First-principles data

rVV10 gives Pd2Te2IBr3 in Pm (remark: doubtful: the gap is so narrow that the bands may be crossed or inverted) a calculated VBM–CBM gap of 0.0 eV.
PBEsol predicts that TaRuCo in P63/mmc (at 6 GPa) has a N(E) within ~0.2 eV of EF of 0.648 states/eV per atom.
r2SCAN gives GaB3As3P in P3m1 a mass per unit volume of 4.902 g/cc, a ⟨dNN⟩ of 2.089 Å, a unit-cell edge length a of 3.460 Å, a lattice parameter c of 11.69 Å and an average distance from the P site to its 4 nearest neighbors of 2.065 Å.
HSE06 predicts that tetragonal GeSi₂ in I4₁/amd (+2% uniaxial strain along [100], other dimensions held) has a calculated VBM–CBM gap of 1.0 eV.
PBEsol predicts that tetragonal Na₂CuTaS₄ in I4̄2m has a C44 of -4.26 GPa.
AM05 predicts that orthorhombic RhAsTe in Pca2₁ (remark: doubtful: it includes the strain energy of another functional's geometry) has a formation energy of -0.4 eV atom⁻¹.
HISS predicts that monoclinic Cr₂Ta₂C₃ in C2/m has an elastic Debye temperature θD of 611.3 K.
PET-OMat-S (machine-learned potential) gives cubic AuSnSb in P2₁3 (remark: without LO-TO splitting) an ω_max(Γ) of 147 1/cm.
PBEsol predicts that Co2AlGe2 in P-3m1 has a C33 of 362.5 GPa, a C44 of 62.01 GPa, a Poisson's ratio from the Hill-averaged bulk and shear moduli of 0.296, a longitudinal wave speed cL in a polycrystal of 5.916 km/s, a vt (polycrystal) of 3.182 km/s and an elastic Debye temperature θD of 447.5 K.
BEEF-vdW gives NbNi2 in P6/mmm (on the lattice of MoNi2) (remark: without LO-TO splitting) an ω_max(Γ) of 292 1/cm.
HSE06 gives hexagonal Ir₅In in P6̄2m (remark: doubtful: it includes the strain energy of another functional's geometry) a formation energy of 0.1 eV atom⁻¹.
r²SCAN+SOC gives CrFe2ZnN in P4/mmm a net spin moment of 1.2 μB per atom.
r2SCAN gives trigonal In₅AlAs₂Sb₄ in P3m1 (+2% biaxial strain in the (0001) plane) an elastic strain energy of 7.722 meV atom⁻¹ and an average in-plane stress (σxx + σyy)/2 (tensile > 0) of 1.877 GPa.
MACE-MPA-0 (machine-learned potential) gives cubic Ca₄Cu in Pm3̄m an average volume per atom of 37 Å³ per atom.
MS-B86bl predicts that cubic BaSrInAsO₆ in F4̄3m (remark: doubtful: the gap is so narrow that the bands may be inverted) has a harmonic average of the effective mass of holes over crystal directions of 1.127 m₀.
r2SCAN predicts that tetragonal MgScPt in I4mm has a calculated VBM–CBM gap of 0.0 eV.
r2SCAN gives tetragonal RuCu₂Al₃ in P4/mmm a N(E) within ~0.2 eV of EF of 0.177 states/eV per atom, a polarization-averaged intraband plasma energy of 5.593 eV, a bare in-plane plasma frequency ωp,ab of 6.120 eV, a Drude ħω_p (c-axis component) of 4.352 eV, a directionally averaged resistivity–mean free path product of 15.59 10⁻¹⁶ Ω m² and an in-plane ρλ product of 13.39 10⁻¹⁶ Ω m².
B3PW91 gives trigonal GaAl₂BAs₄ in P3m1 a calculated VBM–CBM gap of 1.2 eV.
PET-OMAD-S (machine-learned potential) gives hexagonal Cu₃Sn in P6₃/mmc (-1% biaxial strain in the (0001) plane) a lowest zone-centre optic mode frequency (negative when imaginary) of 53.11 1/cm.
r2SCAN gives tetragonal MoRuNi₂ in I4̄m2 a unit-cell edge length a of 3.691 Å, a lattice parameter c of 7.340 Å, a mass per unit volume of 10.44 g/cc and a ⟨dNN⟩ of 2.602 Å.
r2SCAN gives orthorhombic In₄AlAs₂P₃ in Imm2 a mass per unit volume of 4.722 g/cc, a ⟨dNN⟩ of 2.534 Å, a unit-cell edge length a of 4.168 Å, a b-axis lattice constant of 4.179 Å, a lattice parameter c of 29.44 Å and an average distance from the P site to its 4 nearest neighbors of 2.537 Å.
M11 predicts that InAl3Sb4 in Amm2 has a calculated VBM–CBM gap of 5.1 eV.
PBEsol gives hexagonal LaAgO₂ in P6₃/mmc a formation energy of -2.2 eV atom⁻¹.
LAK predicts that CuAl2-type FeGe₂ (at 3 GPa) has a N(E) within ~0.2 eV of EF of 0.361 states/eV per atom, a near-EF spin polarization of -6.69 % and a max. atomic spin moment ms of 2.113 Bohr magnetons. Measurements on FeGe2 (I4/mcm) at ambient pressure find an ordered moment of 1.2 μB (for Fe).
GW (G₀W₀@r²SCAN) predicts that monoclinic ZrSe₂I₂ in C2/m has a calculated VBM–CBM gap of 2.3 eV.
r2SCAN predicts that tetragonal AgAuGa₂Se₄ in I4̄ has an average volume per atom of 25 Å³ per atom.
LDA gives KNaCa2Br6 in R3 a formation energy of -2.3 eV atom⁻¹.
MACE-MPA-0 (machine-learned potential) predicts that D022 VPt₃ has a formation energy of -0.5 eV atom⁻¹. Experimentally, it has a formation enthalpy of -110 kJ/mol (direct synthesis calorimetry at 1473 K).
HSE06 gives LaAl2Sb in P4/mmm an average volume per atom of 24 Å³ per atom.
r2SCAN predicts that tetragonal LaZnGa₃ in I4mm has a ρab (phonon-limited, 300 K) of 18.40 μΩ-cm, a phonon-limited electrical resistivity ρc at room temperature of 47.94 μΩ-cm, an electron-phonon coupling parameter of 0.333 and an electronic mean free path at room temperature of 10.78 nm.
rSCAN gives orthorhombic W₂RuAg in Cmmm a calculated VBM–CBM gap of 0.0 eV.
PET-OMat-S (machine-learned potential) predicts that Ag2CdGeS4 in I-42m (-1% uniaxial strain along [100]) has an elastic strain energy of 0.203 meV atom⁻¹ and a uniaxial normal stress (compression negative) of -0.279 GPa.